With SG4, we obtain for La4Ir3Zn in Pmm2 (+4.5% uniaxial deformation along [100]) a mean atomic volume of 23.9 Å3/atom.
With DFT-PBEsol, we obtain for Cs2Rb2KCuBi2 in R-3m (remark: doubtful) a direction-averaged hole mass mh (harmonic mean) of 1.469 m0.
With PET-OMat-S (machine-learned potential), we obtain for BaSrPBr in R3m a bulk modulus B0 of 27 GPa.
Calculations on Ruddlesden–Popper Sr3V2O7 in I4/mmm (+3.6% uniaxial deformation along [100], cell otherwise fixed) with CHGNet 0.3.0 (machine-learned potential) yield a ΔE vs. the undeformed cell of 6.582 meV per atom and a tension-positive uniaxial stress of 4.371 GPa.
With DFT-PBEsol, we obtain for LaCdPS in R-3m (+3.6% shear strain between [0001] and [1-100]) a direction-averaged hole mass mh (harmonic mean) of 0.587 m0, a ΔE vs. the undeformed cell of 3.018 meV per atom and a shear stress σs of 1.127 GPa.
Calculations on CClN in I4mm with rVV10 yield a lowest zone-centre optic mode frequency (negative when imaginary) of 130.0 cm^-1.
With DFT-PBEsol, we obtain for K2HfPoO6 in Fm-3m (remark: without LO-TO splitting) a highest-frequency Γ mode without LO–TO splitting of 784 cm^-1.
Calculations on C9H6AuClN3PS3 in P-1 (at 2 GPa) with rVV10 yield a mean atomic volume of 12.5 Å3/atom. In experiments on C9H6AuClN3PS3 (P-1) at ambient pressure, the volume is 14.09 Å³/atom (100 K, diffraction).